DFT results

## TaRhNi4 [No. 216], V_{Ni}× center, periodic cell with 24 atoms
BLYP results
density of electronic states g(E) within roughly 0.4 eV on either side of the Fermi level: 1.200 states/eV per atom

## A-type Y2O3 [P-3m1], P substituting for O (6-fold site), 1 in 27
r²SCAN results
net spin magnetization integrated over the cell: 1 μ_B
largest local spin magnetic moment μ_spin: 0.559 μ_B

## BaCaGe [No. 62], Bi_{Ca} center, 1 in every 8 substituted
r²SCAN results
calculated E_LUMO − E_HOMO: 0.000 eV

## VPt7 [No. 139], (100) surface plane, d_slab = 9.7 Å
HSE06 results
density of electronic states g(E) within roughly 0.2 eV on either side of the Fermi level: 0.519 states/eV per atom
DOS spin polarization near EF: 12.18 %
largest local spin magnetic moment μ_spin: 2.035 μ_B

## Pt3Li [No. 166]
vdW-DF3-opt1 results
V/N: 14.2 Å^3/atom

## Ti2PtAgAl2 [No. 187], (11-20) surface plane, d_slab = 4.4 Å
GGA-PBEsol results
surface formation energy: 1.74 J/m^2

## zircon-type LuVO4 [I41/amd], Al substituting for V, 1 in 6
r²SCAN results
net spin magnetization integrated over the cell: 2 μ_B
largest local spin magnetic moment μ_spin: 0.362 μ_B

## NiBi2O6 [No. 136], (001) surface plane, d_slab = 4.9 Å
HSE06 results
remark: doubtful
electron affinity χ: 5.16 eV

## Zr2TiZn3 [No. 123]
HSE06 results
remark: doubtful: it includes the strain energy of another functional's geometry
ΔEf: -0.25 eV/atom

## L12 Pt3In [No. 221], Mo_{In} center, 1 in every 8 substituted
GGA-PBEsol results
substitution energy: -0.27 eV

## ordered Cd0.875Zn0.125S0.875Te0.125 [No. 160], S_{i}× center, 48-atom simulation cell, with respect to the elemental phases
HSE06 results
remark: doubtful: it includes the strain energy of another functional's geometry
E_form: 1.04 eV

## CaAlSi [No. 109], (100) surface plane, d_slab = 4.2 Å
HSE06 results
remark: doubtful
calculated band gap: 0.28 eV
experiment: bulk CaAlSi (P-6m2): band gap 0 eV (a metal, no gap)

## ullmannite-type IrBiS
PET-OMAD-S (machine-learned potential) results
ΔEf: -0.32 eV/atom

## L12 TiRh3, Pt_{Ti} center, 1 in every 8 substituted
BEEF-vdW results
density of electronic states g(E) within roughly 0.4 eV on either side of the Fermi level: 0.969 states/eV per atom

## Rh3PtAl4 [Pmmm]
AM05 results
calculated band gap: 0.00 eV

## AuGaTe3 [No. 2], (010) surface plane, d_slab = 6.4 Å
HISS results
calculated band gap: 0.90 eV

## Rh3In [No. 139]
GGA-PBEsol results
ΔEf: -0.16 eV/atom

## Ru2GeSi [Fm-3m]
PET-OMat-S (machine-learned potential) results
bulk modulus K: 226 GPa

## Mn2ZnO6 [No. 162]
r²SCAN results
polycrystalline transverse sound velocity: 3.430 km s⁻¹
θD^el: 538.5 K

## WCr8 [No. 139]
WC results
density of electronic states g(E) within roughly 0.2 eV on either side of the Fermi level: 0.650 states/eV per atom

## CaCu5-type SrPt5, Ar_{i}× center, 36-atom host supercell, Sr-rich regime
PET-OMAD-S (machine-learned potential) results
E_form: 3.78 eV

## MgFe4Rh5 [No. 123], (110) surface plane, d_slab = 6.3 Å
GGA-PBEsol results
magnetic moment per atom: 1.69 μ_B/atom

## Sc2RuZn2 [No. 139], (101) surface plane, d_slab = 12.6 Å
SG4 results
vacuum work function: 2.98 eV

## ordered Rb0.5K0.5Br0.5I0.5 [No. 123], (110) surface plane, d_slab = 3.5 Å
r²SCAN results
surface formation energy: 0.13 J/m^2

## GaS [No. 58]
HSE06 results
calculated largest energy gap near the Fermi level: 2.666 eV
calculated E_LUMO − E_HOMO: 2.666 eV
experiment: GaS (phase not stated): band gap 2.53 eV (single crystal, 298 K, indirect)

## Y5Bi4S [No. 87], (110) surface plane, d_slab = 20.4 Å
r²SCAN results
surface formation energy: 0.82 J/m^2

## MgIn2Po4 [No. 121], (101) surface plane, d_slab = 5.7 Å
r²SCAN results
VBM depth below vacuum: 5.41 eV

## SrCdCr2O8 [I-4m2]
PET-MAD-S 1.6 (machine-learned potential) results
V/N: 14.2 Å^3/atom

## ordered Al0.25In0.75As0.25Sb0.75 [No. 8]
GGA-PBEsol results
V/N: 31.5 Å^3/atom

## Gd2BiO2 [I4/mmm], (100) surface, 3.9 Å film
GGA-PBEsol results
magnetic moment per atom: 2.86 μ_B/atom

## ordered YPt2In0.5Ga1.5 [No. 115], Y_{Ga}× center (8-fold site), 30-atom simulation cell, with respect to the elemental phases
r²SCAN results
E_form: 0.08 eV

## Mn5Ge, (100) film, with a thickness of about 7 Å
HSE12s results
magnetic moment per atom: 3.25 μ_B/atom